DFT results

Compound	Space group	Case	Functional	Remark	Result	measured
Hf2TaC2N	Imm2	-	r2SCAN+SOC	-	heat of formation -1.27 eV per atom	-
C$_{6}$H$_{4}$S$_{4}$	P-1, triclinic	-	CHGNet 0.3.0+D3(BJ) (machine-learned potential)	-	volume per atom 14.5 Å³/atom	volume = 14.46 Å³/atom (100 K, diffraction)
CuSn2Sb3	Cc	-	HSE06	doubtful: it includes the strain energy of another functional's geometry	heat of formation -0.01 eV per atom	-
WFe$_{3}$	P4/mmm, tetragonal	-	LDA	-	magnetic moment per atom 1.52 Bohr magnetons per atom	-
Ga5AlN2P4	P3m1	-	PET-MAD-S 1.6 (machine-learned potential)	-	bulk modulus B 101 GPa	-
La$_{4}$SnPbO$_{10}$	P2/m, monoclinic	uniaxially strained by +1.5% along [010]	HSE06	-	electron effective mass m* 0.45 mₑ	-
Rb2PdNiH6	P-3m1	on the lattice of K2PdNiH6	HSE06	-	calculated smallest valence-to-conduction band gap at the same k-point 0.777 eV; Voigt–Reuss–Hill shear modulus 13.88 GPa; VRH Young's modulus 36.96 GPa; elastic tensor component C$_{11}$ 49.42 GPa; elastic tensor component C$_{12}$ 24.16 GPa; elastic tensor component C$_{13}$ 13.52 GPa	-
Li2S	P63/mmc	-	PET-OMat-S (machine-learned potential)	-	bulk modulus B 39 GPa	Li2S (Fm-3m): bulk modulus = 41 GPa
LaZn2GaAl	Imm2	at 8 GPa	AM05	-	average DOS within approximately ±0.2 eV of the Fermi level 0.278 states/eV per atom	-
TiAgAl3	P3m1	-	EAM (force field)	without LO-TO splitting	maximum zone-center phonon frequency (no LO-TO splitting) 272 cm^-1	-
Y$_{2}$Rh$_{5}$P$_{2}$	P4/mmm, tetragonal	-	r2SCAN	-	calculated bandgap energy 0.00 eV	-
Zr$_{6}$Zn$_{7}$	R-3m, rhombohedral	-	PBEsol	-	average DOS within approximately ±0.4 eV of the Fermi level 0.887 states/eV per atom; Voigt–Reuss–Hill shear modulus 58.64 GPa; VRH Young's modulus 149.9 GPa; elastic tensor component C$_{11}$ 192.7 GPa; elastic tensor component C$_{12}$ 75.36 GPa; elastic tensor component C$_{13}$ 70.54 GPa	-